First-principles data

Sr4Zn3Ga (space group No. 25) was studied in hybrid DFT (HSE06), where its formation enthalpy equals -0.22 eV per atom.

PtCuAl6 (space group No. 123) (under 12 GPa pressure) was studied in DFT (r2SCAN), where its lattice constant a equals 3.843 angstrom, its lattice parameter c equals 7.426 angstrom, its density equals 6.369 g/cm³, its nearest-neighbor distance averaged over all atoms equals 2.617 angstrom, its shortest Al–X distance (X in the first shell) equals 2.584 angstrom and its longest Al–neighbour distance in the first coordination sphere equals 2.763 angstrom.

CdSnTe2 (space group P4/mmm) (on the lattice of PbSnTe2) was studied in DFT-LDA, where its incompressibility equals 31 GPa.

Within hybrid DFT (HSE06), BaPd2Ga (space group R-3m) is found to have a DOS near E_F (about ±0.2 eV) of 0.338 states/eV per atom and an average band velocity magnitude at E_F of 6.169 10⁵ m/s.

Within AM05, Li4CuBr5 (space group No. 160) (uniaxial strain ε = +2% along [11-20]) is found to have an average electron effective mass of 0.36 m_0.

Li2MgPbS4 (space group No. 82) was studied in hybrid DFT (HSE06), where its calculated lowest direct band-gap energy E_dir equals 2.607 eV.

Fr3YLu2S6 (space group No. 12) (under 1 GPa pressure) was studied in rMS-RPBEl, where its calculated bandgap energy equals 2.39 eV.

Within EAM (force field), Zr9Pd11 (space group No. 87) (under 4 GPa pressure) is found to have a V/N of 18.7 A^3/atom.

Within DFT (PBEsol), CaSrPBr (space group No. 160) is found to have a calculated bandgap energy of 1.43 eV.

C11H12FIN4O3 (space group No. 1) (under 0.5 GPa pressure) was studied in r2SCAN+D3(BJ), where its longest C–neighbour distance in the first coordination sphere equals 1.431 angstrom and its change in cell volume equals -3.564 %.

La2SnO2 (space group I4/mmm) was studied in hybrid DFT (HSE06), where its calculated bandgap energy equals 0.00 eV.

Within MACE-MPA-0 (machine-learned potential), Na2MgH4 (space group No. 139) is found to have a Hill-averaged shear modulus G_H of 23.98 GPa, a Young's modulus (Voigt–Reuss–Hill average) of 59.68 GPa, an elastic constant C11 of 66.64 GPa, an elastic constant C12 of 24.50 GPa, an elastic constant C13 of 24.75 GPa and an elastic constant C33 of 68.81 GPa.

Within DFT (r2SCAN), Mg4AuCu2Al (space group No. 12) (sheared by +1.5% between the [100] and [010] axes) is found to have a DOS near E_F (about ±0.2 eV) of 0.265 states/eV per atom.

Within EAM (force field), PtCuNi (space group No. 156) is found to have an elastic constant C44 of 36.92 GPa, a polycrystalline Poisson's ratio ν (Hill average) of 0.366, a longitudinal wave velocity of the polycrystalline aggregate of 3.843 km/s, an aggregate shear-wave velocity V_S of 1.764 km/s and a Debye temperature Θ_D from the average sound velocity of 253.7 K.

When SO2 (Aea2) is measured, the volume is 18.45 Å³/atom (143 K, diffraction). Within vdW-DF3-opt2, SO2 (space group No. 41) is found to have a V/N of 17.2 A^3/atom.

HfTeHI (space group No. 160) (sheared by +6.75% between the [1-100] and [0001] axes) was studied in SOGGA11, where its calculated bandgap energy equals 1.68 eV.

ordered InTe0.5Se0.5 (space group No. 164) was studied in DFT-LDA (remark: doubtful: the gap is so narrow that the bands may be crossed or inverted), where its calculated lowest direct band-gap energy E_dir equals 0.069 eV.

Within WC, Na2Li2ZrS2O2 (space group No. 12) is found to have an average electron effective mass of 1.55 m_0.

CsCN (space group No. 9) (under 0.5 GPa pressure) was studied in hybrid DFT (HSE06), where its calculated lowest direct band-gap energy E_dir equals 6.595 eV.

Li7Au2 (space group No. 162) was studied in DFT (PBEsol), where its density equals 4.982 g/cm³, its nearest-neighbor distance averaged over all atoms equals 2.684 angstrom, its lattice constant a equals 5.015 angstrom, its lattice parameter c equals 6.772 angstrom and its ⟨d⟩ from the Li site to its 12 NNs equals 2.874 angstrom.

Cr2Co3Ir3 (space group No. 69) was studied in DFT (PBEsol) (remark: doubtful), where its net magnetization equals 0.14 μB/atom.

MnNiAl2 (space group No. 123) was studied in hybrid DFT (HSE06) (remark: doubtful: the reference from which the result counts may be unsound), where its formation enthalpy equals -0.43 eV per atom.

InTlF6 (space group No. 147) was studied in DFT (PBEsol), where its formation enthalpy equals -2.14 eV per atom.

SmHfSi (space group I4/mmm) was studied in SevenNet-l3i5 (machine-learned potential), where its Hill-averaged shear modulus G_H equals 29.16 GPa, its Young's modulus (Voigt–Reuss–Hill average) equals 78.06 GPa, its elastic constant C11 equals 109.3 GPa, its elastic constant C12 equals 79.25 GPa, its elastic constant C13 equals 51.71 GPa and its elastic constant C33 equals 140.3 GPa.

Within LAK, PbGeAs2 (space group No. 122) (remark: doubtful: it relaxed to a cell whose proportions differ from the given one's by over 8%) is found to have a median ħω of optical transitions of 2.129 eV.

Sr4ZnO5 (space group No. 79) was studied in rigid-ion Morse (force field), where its V/N equals 15.6 A^3/atom.

Pt2PdFe3 (space group No. 156) was studied in DFT (PBEsol), where its DOS near E_F (about ±0.2 eV) equals 0.992 states/eV per atom, its DOS spin polarization near E_F equals -57.79 % and its maximum atom-resolved spin moment equals 2.969 μB.

Within DFT (r2SCAN), Hf2Ni2GaBi (space group No. 115) (remark: doubtful) is found to have an average electron effective mass of 0.48 m_0.

In experiments on MgMoO4 (C2/m), the optical gap is 4.97 eV (the energy at which the edge's Urbach tails converge, from 100 to 500 K, by optical absorption, on a single crystal). β-MgMoO4 (space group C2/m) (-0.75% biaxial strain in the (001) plane) was studied in BEEF-vdW, where its calculated lowest direct band-gap energy E_dir equals 3.895 eV.

Within PET-OMat-S (machine-learned potential), IrPd3Ge2Si2 (space group P4mm) is found to have a V/N of 15.1 A^3/atom.

Within TM, BaSrScFeO6 (space group F-43m) (on the lattice of BaSrLaFeO6) is found to have a maximum atom-resolved spin moment of 2.426 μB.

Within DFT-LDA, CsBiS2 (space group R3m) is found to have an average electron effective mass of 0.22 m_0.